DFT results

Compound; Symmetry; System; Theory; Remark; Result; experiment
tetragonal CeCu₂Ge₂; I4/mmm; +0.75% biaxial strain in the (001) plane; DFT (PBE); doubtful; "density of states within about 0.2 eV of the Fermi energy 1.285 states/eV per atom; electron spin polarization in an energy window around EF 71.60 %"; -
tetragonal chromium monoboride; -; -1.5% uniaxial strain along [100], other dimensions held; DFT (PBEsol); -; "density of states within about 0.2 eV of the Fermi energy 0.505 states/eV per atom; E_strained − E_unstrained 3.590 meV per atom"; -
trigonal Ni₂AuIn₂; P3m1; -; DFT (r2SCAN); -; density of states within about 0.2 eV of the Fermi energy 0.493 states/eV per atom; -
half-Heusler LuPtBi; F4̄3m; -; SCAN; -; density of states within about 0.2 eV of the Fermi energy 0.058 states/eV per atom; -
Si5C3Ge2; I-4m2; +2.4% uniaxial strain along [001]; DFT (PBEsol); -; "density of states within about 0.2 eV of the Fermi energy 0.235 states/eV per atom; applied uniaxial stress (σ > 0 for tension) 3.922 GPa"; -
L12 Ni₃Fe; Pm3̄m; -1.2% biaxial strain in the (001) plane; AM05; -; "density of states within about 0.2 eV of the Fermi energy 0.726 states/eV per atom; Fermi velocity averaged over the Fermi surface 3.265 10⁵ m/s; electron spin polarization in an energy window around EF -58.39 %; maximum local spin moment 2.742 μB"; unstrained Ni3Fe (Cu3Au type (L1_2), Pm-3m): ordered moment = 2.97 μB (for Fe, 298 K, neutron diffraction and magnetization)
monoclinic AgIn; C2/m; -2.4% biaxial strain in the (001) plane; SCAN; -; "density of states within about 0.2 eV of the Fermi energy 0.286 states/eV per atom; Fermi velocity averaged over the Fermi surface 12.72 10⁵ m/s"; -
fcc copper; -; -; PW91; -; "density of states within about 0.2 eV of the Fermi energy 0.306 states/eV per atom; Fermi velocity averaged over the Fermi surface 10.83 10⁵ m/s"; -
Ti2NiAl5; P2; -; PW91; -; density of states within about 0.2 eV of the Fermi energy 0.612 states/eV per atom; -
tetragonal TiTaRuCo; P4mm; +3% biaxial strain in the (110) plane, other dimensions held; DFT (PBE); -; "density of states within about 0.2 eV of the Fermi energy 0.663 states/eV per atom; electron spin polarization in an energy window around EF 37.36 %; maximum local spin moment 1.390 μB; E_strained − E_unstrained 33.99 meV per atom; avg. in-plane stress (+ = tension) 11.88 GPa"; -
trigonal Al₂B₂N₃Sb; P3m1; -; PW91; -; density of states within about 0.2 eV of the Fermi energy 0.201 states/eV per atom; -
GePb3C6; R3m; -; DFT (PBE); -; density of states within about 0.2 eV of the Fermi energy 0.194 states/eV per atom; -
trigonal TaWC; P3m1; -; DFT (PBE); -; "density of states within about 0.2 eV of the Fermi energy 0.337 states/eV per atom; Fermi velocity averaged over the Fermi surface 6.568 10⁵ m/s"; -
orthorhombic gallium; Cmce; -; DFT (PBEsol); -; density of states within about 0.2 eV of the Fermi energy 0.228 states/eV per atom; -
monoclinic ScBiFe₂O₆; C2/m; -; PBE+U; -; "density of states within about 0.2 eV of the Fermi energy 0.187 states/eV per atom; electron spin polarization in an energy window around EF -18.91 %; maximum local spin moment 4.100 μB"; -
Ga3AlN2As2; Cmm2; -1% biaxial strain in the (001) plane; DFT (PBEsol); -; "density of states within about 0.2 eV of the Fermi energy 0.151 states/eV per atom; E_strained − E_unstrained 1.334 meV per atom; avg. in-plane stress (+ = tension) -1.320 GPa"; -
Si3CGe2; Imm2; +2% uniaxial strain along [010]; DFT (r2SCAN); -; density of states within about 0.2 eV of the Fermi energy 0.069 states/eV per atom; -
Mn5Co4Pd; P4/m; -; DFT (PBEsol); -; "density of states within about 0.2 eV of the Fermi energy 0.821 states/eV per atom; electron spin polarization in an energy window around EF 76.27 %; maximum local spin moment 3.058 μB"; -
tetragonal ThPt₂Si₂; I4/mmm; on the lattice of ThNi2Si2; AM05; -; density of states within about 0.2 eV of the Fermi energy 0.488 states/eV per atom; -
simple cubic antimony; -; -; DFT (PBE); doubtful; density of states within about 0.2 eV of the Fermi energy 0.498 states/eV per atom; -
cubic Ac₂ZnSn; Fm3̄m; +1% biaxial strain in the (001) plane, other dimensions held; DFT-LDA; -; "density of states within about 0.2 eV of the Fermi energy 0.882 states/eV per atom; Fermi velocity averaged over the Fermi surface 3.677 10⁵ m/s; E_strained − E_unstrained 1.985 meV per atom; avg. in-plane stress (+ = tension) 1.087 GPa"; -
monoclinic Cr₂AlAs; P2₁; +3% biaxial strain in the (100) plane, other dimensions held; rSCAN; -; "density of states within about 0.2 eV of the Fermi energy 0.581 states/eV per atom; electron spin polarization in an energy window around EF -43.09 %; maximum local spin moment 2.190 μB"; -
tetragonal Ca₂LaCP; P4mm; -0.75% biaxial strain in the (001) plane; DFT (PBEsol); -; "density of states within about 0.2 eV of the Fermi energy 0.099 states/eV per atom; E_strained − E_unstrained 0.726 meV per atom; avg. in-plane stress (+ = tension) -0.588 GPa"; -
Au; Fm-3m; -; optB88-vdW; -; "density of states within about 0.2 eV of the Fermi energy 0.285 states/eV per atom; Fermi velocity averaged over the Fermi surface 13.73 10⁵ m/s; arithmetic mean of the Voigt and Reuss shear moduli 24.28 GPa; Young's modulus (Voigt–Reuss–Hill average) 69.02 GPa; elastic stiffness coefficient c11 162.2 GPa; elastic stiffness coefficient c12 139.1 GPa"; shear modulus = 28 GPa (fcc, 293 K), Young's modulus = 79 GPa, C11 = 194 GPa (single crystal), C12 = 157 GPa (single crystal, 298 K, adiabatic)
orthorhombic TaTiO₄; Cmmm; +1.5% biaxial strain in the (100) plane; DFT (PBE); -; "density of states within about 0.2 eV of the Fermi energy 0.536 states/eV per atom; electron spin polarization in an energy window around EF 63.52 %; maximum local spin moment 0.556 μB; E_strained − E_unstrained 6.846 meV per atom; avg. in-plane stress (+ = tension) 6.415 GPa"; -
cubic AgCu₂Al; F4̄3m; -; DFT (r2SCAN); -; "density of states within about 0.2 eV of the Fermi energy 0.253 states/eV per atom; Fermi velocity averaged over the Fermi surface 13.01 10⁵ m/s"; -
hexagonal silicon carbide; P6̄m2; -; r²SCAN+D3(BJ); -; "density of states within about 0.2 eV of the Fermi energy 0.257 states/eV per atom; Fermi velocity averaged over the Fermi surface 11.44 10⁵ m/s; energy relative to the R3m phase 1456 meV per atom"; -
NbMoS2Se2; Pm; -; optB88-vdW; -; density of states within about 0.2 eV of the Fermi energy 0.592 states/eV per atom; -
rhombohedral Sb₂CS; R3m; -; DFT (PBE); -; "density of states within about 0.2 eV of the Fermi energy 0.309 states/eV per atom; Fermi velocity averaged over the Fermi surface 7.353 10⁵ m/s"; -
rhombohedral NiPt; R3̄m; -; DFT (r2SCAN); -; "density of states within about 0.2 eV of the Fermi energy 0.655 states/eV per atom; Fermi velocity averaged over the Fermi surface 5.293 10⁵ m/s; electron spin polarization in an energy window around EF -44.60 %; maximum local spin moment 0.989 μB"; Ni0.5Pt0.5 (alloy, Fm-3m): ordered moment = 0.28 μB (for Ni, magnetic diffuse neutron scattering)
trigonal Hf₂TiSe₆; P3̄m1; -; DFT (PBE); doubtful; density of states within about 0.2 eV of the Fermi energy 0.146 states/eV per atom; -
Ge3SiC2; P3m1; -; GFN1-xTB (tight binding); -; "density of states within about 0.2 eV of the Fermi energy 0.405 states/eV per atom; arithmetic mean of the Voigt and Reuss shear moduli 15.05 GPa; Young's modulus (Voigt–Reuss–Hill average) 41.22 GPa; elastic stiffness coefficient c11 159.8 GPa; elastic stiffness coefficient c12 74.25 GPa; elastic stiffness coefficient c13 12.80 GPa"; -